Computed values

Compound  Symmetry  Case  Functional  Remark  Result  measured
Cd4SSe3  Amm2  neutral Cd vacancy (next to 4 Se), 32-atom cell  r²SCANh  -  calculated widest gap near the Fermi level 1.139 eV; calculated gap between filled and empty levels 0.000 eV; net spin moment of the cell 2 μB; largest spin moment on one atom 0.311 μB  -
YInO₃  Pnma, no. 62  Ga on the In site, 12.5% Ga substitution  r²SCAN  -  calculated widest gap near the Fermi level 3.500 eV; calculated gap between filled and empty levels 3.500 eV  undoped YInO3 (P63cm): band gap 3.8 eV (powder, diffuse reflectance edge)
MgBeSi2As4  I-4  neutral Mg-on-Be antisite, 64-atom cell  GW (G0W0@r²SCAN)  -  calculated widest gap near the Fermi level 1.724 eV; calculated gap between filled and empty levels 1.724 eV  -
SnSe  -  Sb on the Sn site in a sheet, sublattice concentration 1/18  BLYP  -  calculated widest gap near the Fermi level 0.769 eV; calculated gap between filled and empty levels 0.000 eV  -
SrPbCdO₂Cl₂  Cm, no. 8  -  HSE  -  calculated widest gap near the Fermi level 3.990 eV; calculated gap between filled and empty levels 3.990 eV  -
Ba₂SiS₄  P2₁/m, no. 11  neutral Li at an interstitial site, 28-atom simulation cell  r²SCAN+D3(BJ)-ATM  doubtful: the cell may not be fully relaxed  calculated widest gap near the Fermi level 3.212 eV  -
NbSe₂Br₂  C2/m, no. 12  -  HSE06+D3(BJ)  -  calculated widest gap near the Fermi level 1.822 eV; calculated gap between filled and empty levels 1.822 eV  -
NaCaVO4  Cmcm  Zr substituting for V, 1 in 4  GGA-PBEsol  -  calculated widest gap near the Fermi level 3.245 eV; calculated gap between filled and empty levels 0.000 eV  -
KCdBiCl₆  P312, no. 149  neutral F at an interstitial site, 27-atom simulation cell  DD-r²SCANH  doubtful  calculated widest gap near the Fermi level 4.152 eV  -
AgC₂N₂H₄S  P-1, no. 2  -  HSE  -  calculated widest gap near the Fermi level 4.364 eV; calculated gap between filled and empty levels 4.364 eV  -
MgZnS2  P-4m2  In substituting for Zn, 1 in 8  GGA-PBEsol  -  calculated widest gap near the Fermi level 1.958 eV; calculated gap between filled and empty levels 0.000 eV  -
Sr₄GeS₅  I4, no. 79  -  HSE  -  calculated widest gap near the Fermi level 3.201 eV; calculated gap between filled and empty levels 3.201 eV  -
open-framework Si (Si24)  -  Re at a substitutional site (site 2 of 3), sublattice concentration 1/36  HISS  -  calculated widest gap near the Fermi level 0.964 eV; calculated gap between filled and empty levels 0.964 eV; net spin moment of the cell 1 μB; largest spin moment on one atom 0.741 μB  undoped Si (orthorhombic o-Si24 (CAS zeolite type), Cmcm): band gap 1.3 eV (quasidirect, approximate)
Cu₂Al₂S₃Se  C2, no. 5  Co on the Cu site, sublattice concentration 1/8  HSEsol  -  calculated widest gap near the Fermi level 1.915 eV; calculated gap between filled and empty levels 1.915 eV; net spin moment of the cell 2 μB; largest spin moment on one atom 1.857 μB  -
Cd5S3Te2  Cm  P substituting for S (site 2 of 3), 1 in 9  WC  doubtful  calculated widest gap near the Fermi level 0.233 eV  CdS0.6Te0.4 (alloy): optical gap 1.54 eV (film, direct allowed transition, Tauc plot)
trigonal K₃ErV₂O₈  -  Ti on the vanadium site, 25% Ti substitution  DD-RSH-CAM  doubtful: the run may have ended in a false, metastable or unconverged electronic or spin state  calculated widest gap near the Fermi level 5.280 eV; calculated gap between filled and empty levels 5.280 eV; net spin moment of the cell 5 μB; largest spin moment on one atom 3.941 μB  -
Ga8PAs7  P2  In substituting for Ga (site 3 of 4), 1 in 16  HISS  -  calculated widest gap near the Fermi level 1.795 eV; calculated gap between filled and empty levels 1.795 eV  -
skutterudite IrAs₃  -  Rh on the Ir site, sublattice concentration 1/8  HSE  -  calculated widest gap near the Fermi level 0.621 eV; calculated gap between filled and empty levels 0.621 eV  -
K₃GeSe₃  C2/m, no. 12  neutral Se vacancy (7-fold site), 28-atom simulation cell  M06-SX  -  calculated widest gap near the Fermi level 2.174 eV; calculated gap between filled and empty levels 2.174 eV  -
Zn₄S₃Te  Amm2, no. 38  -  DD-PBE0  -  calculated widest gap near the Fermi level 1.774 eV; calculated gap between filled and empty levels 1.774 eV  -
Cd₂HgS₃  P1, no. 1  In on the Hg site, sublattice concentration 1/6  HSE  -  calculated widest gap near the Fermi level 1.389 eV; calculated gap between filled and empty levels 0.000 eV  -
In₃Ga₂N₅  I-4m2, no. 119  Al on the Ga site, sublattice concentration 1/10  r²SCAN  -  calculated widest gap near the Fermi level 0.478 eV; calculated gap between filled and empty levels 0.478 eV  -
Al₂PAs  R3m, no. 160  neutral As vacancy (site 1 of 4), 48-atom simulation cell  HSE  -  calculated widest gap near the Fermi level 0.851 eV; calculated gap between filled and empty levels 0.000 eV; net spin moment of the cell 1 μB; largest spin moment on one atom 0.073 μB  -
AuAlS2  C2/c  Hg substituting for Al, 25% Hg  LDA  -  calculated widest gap near the Fermi level 0.418 eV; calculated gap between filled and empty levels 0.000 eV  -
Li₄RuH₆  R-3c, no. 167  neutral O at an interstitial site, 44-atom simulation cell  DD-r²SCANH  -  calculated widest gap near the Fermi level 4.707 eV; calculated gap between filled and empty levels 4.707 eV  -
Li₂UMo₂O₁₀  P-1, no. 2  neutral O vacancy (site 4 of 5), 30-atom simulation cell  HSEsol  -  calculated widest gap near the Fermi level 3.062 eV; calculated gap between filled and empty levels 1.530 eV  -
kesterite Cu₂ZnSnS₄  -  Cd on the Sn site, sublattice concentration 1/4  TM  -  calculated widest gap near the Fermi level 0.376 eV; calculated gap between filled and empty levels 0.000 eV  -
GaAl₃P₂As₂  Amm2, no. 38  neutral antisite P on the Ga sublattice, 32-atom simulation cell  r²SCAN  -  calculated widest gap near the Fermi level 0.661 eV; calculated gap between filled and empty levels 0.000 eV  -
wurtzite-stannite Cu₂ZnSiSe₄  -  -  r²SCANh  -  calculated widest gap near the Fermi level 1.641 eV; calculated gap between filled and empty levels 1.641 eV  band gap 2.35 eV (roughly, a direct gap, at room temperature, by electrolyte electroreflectance, on a single crystal)
kesterite Ag₂ZnSnS₄  -  -  AM05  -  calculated widest gap near the Fermi level 0.679 eV; calculated gap between filled and empty levels 0.679 eV  -
Ga₂Al₄P₃Sb₃  Pm, no. 6  -  revTPSS  -  calculated widest gap near the Fermi level 0.258 eV; calculated gap between filled and empty levels 0.258 eV  -
BaAuSbTe₃  P2₁/m, no. 11  -  HSE  -  calculated widest gap near the Fermi level 0.717 eV; calculated gap between filled and empty levels 0.717 eV  -